First-principles data

Compound & Symmetry & System & Theory & Remark & Result & expt. \\
\hline
trigonal S$_{2}$Se$_{4}$SnZr$_{2}$ & P3m1 & -2.4% uniaxial deformation along [11$\bar{2}$0] & HISS & - & calculated electronic band gap 0.95 eV & - \\
Mn3GaN & Pm-3m & - & DFT (r2SCAN) & - & net magnetization 2.09 Bohr magnetons per atom & - \\
tetragonal EuIO$_{4}$Y$_{2}$ & P4/mmm & - & hybrid DFT (HSE06) & - & maximum spin magnetic moment on a single atom 6.001 μB & - \\
rhombohedral Ba$_{2}$CuSi (barium copper silicide) & R3m & - & DFT-PBEsol & - & average DOS within approximately ±0.2 eV of the Fermi level 0.764 states/eV per atom; Fermi velocity averaged over the Fermi surface 3.148 10⁵ m/s; Hill-averaged shear modulus G$_{H}$ 6.11 GPa; VRH-averaged elastic modulus E 16.00 GPa; elastic stiffness coefficient c$_{11}$ 34.74 GPa; elastic stiffness coefficient c$_{12}$ 1.88 GPa & - \\
monoclinic Ge$_{3}$SiZr$_{4}$ & Pm & - & DFT (r2SCAN) & - & average DOS within approximately ±0.4 eV of the Fermi level 0.291 states/eV per atom; highest Gamma-point phonon wavenumber of the calculated cell 337.6 1/cm; E$_{mix}$ (ref. ZrSi and ZrGe, both Pnma) 4.298 meV per atom & - \\
orthorhombic BrCd$_{2}$Cl$_{5}$Fr$_{2}$ & Amm2 & - & r²SCAN+rVV10 & - & ΔH$_{f}$ -1.81 eV atom⁻¹ & - \\
monoclinic Au$_{2}$S$_{3}$Sc$_{2}$Se & Cm & - & DD-PBE0 & - & calculated smallest valence-to-conduction band gap at the same k-point 2.393 eV & - \\
CaMg2P2 & P-3m1 & - & vdW-DF3-opt1 & - & average volume per atom 21.1 Å^3/atom & - \\
InAlPSb & R3m & - & MACE-MPA-0 (machine-learned potential) & - & lowest ω$_{opt}$(Γ) (< 0 if imaginary) 31.85 1/cm & - \\
ZnCdSi2P3As & P1 & - & vdW-DF3-opt2 & - & calculated electronic band gap 1.38 eV & - \\
orthorhombic LuO$_{4}$Sb & Cmmm & fixed ScSbO$_{4}$ cell & Hartree-Fock & - & calculated electronic band gap 12.71 eV & - \\
orthorhombic Mn-Ni compound MnNi$_{5}$ & Cmmm & - & HSEsol & - & average volume per atom 11.0 Å^3/atom & - \\
ZrOHI & R-3m & - & rVV10 & without LO-TO splitting & highest phonon wavenumber at q = 0 (without LO–TO splitting) 1192 1/cm & - \\
tetragonal Nb-Co compound Nb$_{2}$Co & I4/mcm & biaxial ε$_{∥}$ = +1.5%, (110) plane & PET-OMAD-S (machine-learned potential) & - & elastic strain energy 3.117 meV per atom; direction-averaged in-plane stress σ$_{ip}$ (positive for tension) 2.191 GPa & - \\
cubic Li-Rh-Mg compound LiRh$_{2}$Mg & Fm$\bar{3}$m & - & PBEsol+DMFT & - & highest long-lived on-site d-electron moment in the paramagnetic (PM) phase 0.133 μB; maximum short-time (τ = 0) d-shell moment 1.056 μB; effective mass enhancement 1.283 & - \\
baddeleyite-type NbNO & P21/c & +1.5% biaxial strain in the (010) plane & hybrid DFT (HSE06) & - & calculated electronic band gap 2.95 eV & NbNO (P21/c): band gap = 2.1 eV (film) \\
orthorhombic ISeY & Pmmn & biaxial ε$_{∥}$ = -1%, (001) plane & HSE06+D3 & - & lowest ω$_{opt}$(Γ) (< 0 if imaginary) 41.05 1/cm & - \\
β-CoGa & - & - & MS2 & - & calculated electronic band gap 0.00 eV & - \\
NaCuSe & P63/mmc & - & PET-OMat-S (machine-learned potential) & without LO-TO splitting & highest phonon wavenumber at q = 0 (without LO–TO splitting) 198 1/cm & - \\
triclinic AsB$_{2}$K$_{6}$P$_{3}$ & P1 & - & SevenNet-l3i5 (machine-learned potential) & - & ΔH$_{f}$ -0.42 eV atom⁻¹ & - \\
orthorhombic AuBiOTe & Cmme & - & hybrid DFT (HSE06) & - & calculated electronic band gap 0.48 eV & - \\
tetragonal C$_{5}$GeSi$_{4}$ & I$\bar{4}$m2 & - & GFN1-xTB (tight binding) & doubtful & hole effective mass m$_{h}$* harmonically averaged over directions 0.709 m₀ & - \\
orthorhombic AlBP$_{2}$ & Pmn2$_{1}$ & uniaxially strained by +2.25% along [100], zero transverse strain & DFT-PBEsol & - & elastic strain energy 5.038 meV per atom; uniaxial stress (tension positive) 4.580 GPa & - \\
monoclinic LuWO$_{4}$ (lutetium tungsten oxide) & P2/c & pressurized to 20 GPa & hybrid DFT (HSE06) & - & average volume per atom 10.7 Å^3/atom & - \\